Fr3CsCuBr3 (Amm2)
functional: r2SCAN
formation enthalpy: -1.39 eV/atom

MgPd3O6 (Cmmm), Cu substituting for Pd (6-fold site), 1 in 12
functional: PBEsol
energy of substitution: 0.92 eV

Sb3Se4 (C2/m), 2D sheet, layer count 2
functional: r2SCAN+D3(BJ)
remark: doubtful: the cells may differ in a second way, such as a distortion that only some of them made, so their differences needn't come from the stated change
average nearest-neighbor distance: 2.751 Å

AgHgSI (P212121), Br substituting for I (Br_I), 1 out of 8
functional: PET-MAD-S 1.6 (machine-learned potential)
energy of substitution: -0.25 eV

ZrNb2MoS8 (P3m1), neutral Mo on the Nb site (Mo_Nb) (site 2 of 2), 36 atoms per supercell, pure elements as reference
functional: HSE06
remark: doubtful: it includes the strain energy of another functional's geometry
E_f: 1.13 eV

In3Se2S (P3m1), neutral In-on-Se antisite (site 4 of 4), 48-atom cell, from the pure elements
functional: r2SCAN+D3(BJ)-ATM
remark: doubtful
E_f: 3.07 eV

BaAuSn3 (I4mm), (100) surface plane, 5.0 Å slab
functional: r2SCAN+SOC
near-Fermi-level density of states (DOS, window half-width ≈ 0.2 eV): 0.648 states/eV per atom

Sc2HfRu3 (P-3m1), Pd substituting for Ru (Pd_Ru) (next to 1 Hf and 7 Sc), 1 out of 18
functional: PET-OMat-S (machine-learned potential)
energy of substitution: -1.10 eV

Ta2PtPd4 (C2/m), (100) surface plane, 4.4 Å slab
functional: HSE06
remark: doubtful
near-Fermi-level density of states (DOS, window half-width ≈ 0.2 eV): 0.324 states/eV per atom

europium(II) hydride (Pnma)
functional: PBEsol
lattice parameter a: 5.933 Å
cell length b: 3.628 Å
cell length c: 6.902 Å
density: 6.885 g cm⁻³
average nearest-neighbor distance: 2.345 Å
shortest interatomic contact: 2.286 Å
measured: a = 6.239, b = 3.796, c = 7.196 Å (diffraction, on the paper's own axes)

RbTlI2 (R-3m)
functional: N12-SX
computed bandgap energy: 3.89 eV

Cs3MgH5 (I4/mcm), Bi substituting for Mg (Bi_Mg), 1 out of 4
functional: vdW-DF2
remark: doubtful: it includes the strain energy of another functional's geometry
energy of substitution: 3.61 eV

Ag12CuIn3 (P4/mmm), neutral O interstitial (O_i), simulation box of 32 atoms
functional: r2SCAN
near-Fermi-level density of states (DOS, window half-width ≈ 0.4 eV): 0.288 states/eV per atom

MgLa2TiO6 (P21/c), Ce substituting for La (Ce_La), 1 out of 8
functional: r2SCANh
computed largest energy gap near the Fermi level: 2.770 eV
computed HOMO-LUMO gap: 1.845 eV
net spin magnetic moment per cell: 1 μ_B
highest spin moment of any atom: 0.920 μ_B

ZrNi4Ga (F-43m)
functional: LDA
near-Fermi-level density of states (DOS, window half-width ≈ 0.4 eV): 0.825 states/eV per atom

Mg2TeCl2 (R-3m), Bi substituting for Te (Bi_Te), 1 out of 7
functional: HSE06+D3(BJ)
computed HOMO-LUMO gap: 0.000 eV